DFT results

Compound  Space group  System  Theory  Result  experiment
Nb2PtAl3(11-20) surface  P63/mmc  -  r²SCAN  WF 4.09 eV  -
FeZn(101) surface  P4/mmm  -  r²SCAN  r²SCAN adsorption energy of O -0.56 eV; r²SCAN adsorption energy of N -0.04 eV; difference in adsorption energies (N minus O) at the r²SCAN level 0.52 eV  -
Zr3ZnGa3  Cmcm  -  r²SCAN  net magnetic moment μ 0.00 μB/atom  -
BeZnGe2As4  I-42m  Mn(Ge)  r2SCAN, against HSE06's band edges  E_A − E_V 0.27 eV; energy separation between the deepest defect level and the nearest band edge 0.19 eV  -
MgSiO3  Pbca  -  r²SCAN  bulk modulus B_0 109 GPa  bulk modulus 107.8 GPa (295 K, Voigt-Reuss-Hill average of measured elastic constants)
MnAl2  I4/mmm  -  PBEsol  net magnetic moment μ 0.00 μB/atom  -
Cu2CdGeTe2S2  C2  C(i)  the study of a defect (r2SCAN, against HSE06's band edges)  ΔH_f of the defect at E_F = E_VBM + E_g/2 in its most favorable growth limit 3.77 eV; energy to form the interstitial from its elemental reservoir at a mid-gap Fermi level 3.77 eV  -
1T-HfSe2  P-3m1  -  r2SCAN+D4  mean atomic volume 25.7 A^3/atom  -